Compound & Symmetry & Case & expt. & Functional & Remark & Result \\
\hline
Mg$_5$InGa & #123 & - & - & r²SCAN & - & resistivity from phonons at 300 K (in the basal plane) 8.851 μΩ cm; resistivity from phonons at 300 K (along c) 8.101 μΩ cm; electron-phonon coupling constant λ 0.324; electrons' mean free path at 300 K 16.60 nm \\
ZrVAl$_2$ & #123 & cell parameters taken from TiVAl$_2$ & - & GGA-PBEsol & doubtful & resistivity from phonons at 300 K (in the basal plane) 18.93 μΩ cm \\
Mg$_2$In & #139 & - & - & r²SCAN & - & resistivity from phonons at 300 K (in the basal plane) 4.966 μΩ cm; resistivity from phonons at 300 K (along c) 5.909 μΩ cm; electron-phonon coupling constant λ 0.392; electrons' mean free path at 300 K 17.72 nm \\
HfZrZnAg & P4mm & on the lattice of HfZrAuAg & - & GGA-PBEsol & - & resistivity from phonons at 300 K (in the basal plane) 19.21 μΩ cm; resistivity from phonons at 300 K (along c) 73.40 μΩ cm; electron-phonon coupling constant λ 0.275; electrons' mean free path at 300 K 7.740 nm \\
LaZn3Si & I4mm & on the lattice of LaZn3Al & - & r²SCAN & - & resistivity from phonons at 300 K (in the basal plane) 22.72 μΩ cm; resistivity from phonons at 300 K (along c) 29.57 μΩ cm; electron-phonon coupling constant λ 0.427; electrons' mean free path at 300 K 7.884 nm \\
ScZr$_3$ & #123 & - & - & r²SCAN & doubtful & resistivity from phonons at 300 K (in the basal plane) 97.31 μΩ cm; resistivity from phonons at 300 K (along c) 127.8 μΩ cm; electron-phonon coupling constant λ 1.622; electrons' mean free path at 300 K 1.386 nm \\
CuZrGe & I4/mmm & on the lattice of CuTiGe & - & r²SCAN & - & resistivity from phonons at 300 K (in the basal plane) 9.112 μΩ cm; resistivity from phonons at 300 K (along c) 10.30 μΩ cm; electron-phonon coupling constant λ 0.157; electrons' mean free path at 300 K 18.39 nm \\
SrNiGa$_3$ & #107 & - & - & r²SCAN & - & resistivity from phonons at 300 K (in the basal plane) 17.93 μΩ cm; resistivity from phonons at 300 K (along c) 21.34 μΩ cm; electron-phonon coupling constant λ 0.495; electrons' mean free path at 300 K 6.706 nm \\
Ti$_6$AgGe & #187 & cell parameters taken from Ti$_6$AgSn & - & GGA-PBEsol & doubtful & resistivity from phonons at 300 K (in the basal plane) 106.7 μΩ cm; resistivity from phonons at 300 K (along c) 196.9 μΩ cm; electron-phonon coupling constant λ 0.358; electrons' mean free path at 300 K 1.950 nm \\
rock-salt LaO & #225 & (001) biaxial strain, ε = -1.5% & unstrained LaO (Fm-3m): electron–phonon coupling constant 0.68 (polycrystal, by McMillan's formula, McMillan equation); unstrained LaO (NaCl type, Fm-3m): resistivity 270 μΩ cm (300 K) & r²SCAN & doubtful & resistivity from phonons at 300 K (in the basal plane) 29.06 μΩ cm; resistivity from phonons at 300 K (along c) 31.36 μΩ cm; electron-phonon coupling constant λ 1.068; electrons' mean free path at 300 K 3.106 nm \\
GaAlNAs & #160 & - & - & GGA-PBEsol & - & resistivity from phonons at 300 K (in the basal plane) 43.83 μΩ cm; resistivity from phonons at 300 K (along c) 61.14 μΩ cm; electron-phonon coupling constant λ 0.379; electrons' mean free path at 300 K 7.239 nm \\
TiPS & #129 & - & - & GGA-PBEsol & - & resistivity from phonons at 300 K (in the basal plane) 33.39 μΩ cm; resistivity from phonons at 300 K (along c) 140.3 μΩ cm; electron-phonon coupling constant λ 0.697; electrons' mean free path at 300 K 3.095 nm \\
CaNbB4 & P6/mmm & - & - & r²SCAN & - & resistivity from phonons at 300 K (in the basal plane) 16.60 μΩ cm; resistivity from phonons at 300 K (along c) 38.72 μΩ cm; electron-phonon coupling constant λ 0.473; electrons' mean free path at 300 K 7.230 nm \\
Zr$_2$Mo$_2$C$_3$ & #166 & - & - & r²SCAN & - & resistivity from phonons at 300 K (in the basal plane) 42.71 μΩ cm; resistivity from phonons at 300 K (along c) 81.76 μΩ cm; electron-phonon coupling constant λ 0.713; electrons' mean free path at 300 K 3.711 nm \\
Nb$_4$TaMo$_3$ & #123 & - & - & r²SCAN & - & resistivity from phonons at 300 K (in the basal plane) 8.567 μΩ cm; resistivity from phonons at 300 K (along c) 12.90 μΩ cm; electron-phonon coupling constant λ 0.539; electrons' mean free path at 300 K 8.005 nm \\
epsilon-Ti2N & P42/mnm & - & - & r²SCAN & - & resistivity from phonons at 300 K (in the basal plane) 37.90 μΩ cm; resistivity from phonons at 300 K (along c) 13.23 μΩ cm; electron-phonon coupling constant λ 0.362; electrons' mean free path at 300 K 5.827 nm \\
BaAg$_2$PtAu & #107 & cell parameters taken from BaMg$_2$PtAu & - & r²SCAN & - & resistivity from phonons at 300 K (in the basal plane) 20.86 μΩ cm; resistivity from phonons at 300 K (along c) 11.98 μΩ cm; electron-phonon coupling constant λ 0.259; electrons' mean free path at 300 K 13.19 nm \\
ordered Hf$_{0.75}$Zr$_{0.25}$N & #123 & - & - & r²SCAN & - & resistivity from phonons at 300 K (in the basal plane) 15.73 μΩ cm; resistivity from phonons at 300 K (along c) 18.71 μΩ cm; electron-phonon coupling constant λ 0.919; electrons' mean free path at 300 K 4.341 nm \\
La$_2$ZrN$_3$ & #164 & - & - & r²SCAN & - & resistivity from phonons at 300 K (in the basal plane) 24.25 μΩ cm; resistivity from phonons at 300 K (along c) 27.01 μΩ cm; electron-phonon coupling constant λ 0.496; electrons' mean free path at 300 K 6.917 nm \\
Ta2NbMo3 & P4/mmm & - & - & r²SCAN & - & resistivity from phonons at 300 K (in the basal plane) 4.668 μΩ cm; resistivity from phonons at 300 K (along c) 5.799 μΩ cm; electron-phonon coupling constant λ 0.274; electrons' mean free path at 300 K 15.10 nm \\
HfAs & R3m & - & - & r²SCAN & doubtful & resistivity from phonons at 300 K (in the basal plane) 48.71 μΩ cm; resistivity from phonons at 300 K (along c) 84.01 μΩ cm; electron-phonon coupling constant λ 0.129; electrons' mean free path at 300 K 12.64 nm \\
SrMg$_2$Y & #123 & - & - & r²SCAN & - & resistivity from phonons at 300 K (in the basal plane) 38.34 μΩ cm; resistivity from phonons at 300 K (along c) 78.97 μΩ cm; electron-phonon coupling constant λ 0.468; electrons' mean free path at 300 K 3.913 nm \\
Hf2SiAs3 & P-4m2 & - & - & GGA-PBEsol & - & resistivity from phonons at 300 K (in the basal plane) 22.10 μΩ cm; resistivity from phonons at 300 K (along c) 103.5 μΩ cm; electron-phonon coupling constant λ 0.448; electrons' mean free path at 300 K 7.822 nm \\
B11 TiAu & - & - & - & r²SCAN & - & resistivity from phonons at 300 K (in the basal plane) 12.83 μΩ cm; resistivity from phonons at 300 K (along c) 32.77 μΩ cm; electron-phonon coupling constant λ 0.247; electrons' mean free path at 300 K 8.944 nm \\
ZrTiAgIn & P4mm & on the lattice of ZrTiCuIn & - & GGA-PBEsol & - & resistivity from phonons at 300 K (in the basal plane) 16.32 μΩ cm; resistivity from phonons at 300 K (along c) 31.05 μΩ cm; electron-phonon coupling constant λ 0.266; electrons' mean free path at 300 K 7.684 nm \\
VMoN & P31m & - & - & r²SCAN & - & resistivity from phonons at 300 K (in the basal plane) 72.74 μΩ cm; resistivity from phonons at 300 K (along c) 54.24 μΩ cm; electron-phonon coupling constant λ 0.932; electrons' mean free path at 300 K 1.796 nm \\
TaRu2Cu & I-4m2 & - & - & GGA-PBEsol & doubtful & resistivity from phonons at 300 K (in the basal plane) 86.95 μΩ cm; resistivity from phonons at 300 K (along c) 117.4 μΩ cm; electron-phonon coupling constant λ 1.265; electrons' mean free path at 300 K 1.370 nm \\
RuRh$_2$Al$_3$ & #123 & - & - & r²SCAN & - & resistivity from phonons at 300 K (in the basal plane) 5.472 μΩ cm; resistivity from phonons at 300 K (along c) 4.641 μΩ cm; electron-phonon coupling constant λ 0.154; electrons' mean free path at 300 K 36.94 nm \\
V$_3$W$_2$Al & #123 & - & - & r²SCAN & - & resistivity from phonons at 300 K (in the basal plane) 34.85 μΩ cm; resistivity from phonons at 300 K (along c) 55.16 μΩ cm; electron-phonon coupling constant λ 0.332; electrons' mean free path at 300 K 5.026 nm \\
Hf4Ga2CN & P-3m1 & on the lattice of Ti4Ga2CN & - & GGA-PBEsol & - & resistivity from phonons at 300 K (in the basal plane) 16.75 μΩ cm; resistivity from phonons at 300 K (along c) 19.30 μΩ cm; electron-phonon coupling constant λ 0.260; electrons' mean free path at 300 K 9.726 nm \\
CdB & #166 & cell parameters taken from MgB & - & r²SCAN & - & resistivity from phonons at 300 K (in the basal plane) 6.734 μΩ cm; resistivity from phonons at 300 K (along c) 6.500 μΩ cm; electron-phonon coupling constant λ 0.917; electrons' mean free path at 300 K 16.87 nm \\
B$_4$N$_3$P & #156 & - & - & r²SCAN & doubtful & resistivity from phonons at 300 K (in the basal plane) 45.96 μΩ cm; resistivity from phonons at 300 K (along c) 74.62 μΩ cm; electron-phonon coupling constant λ 0.197; electrons' mean free path at 300 K 18.60 nm \\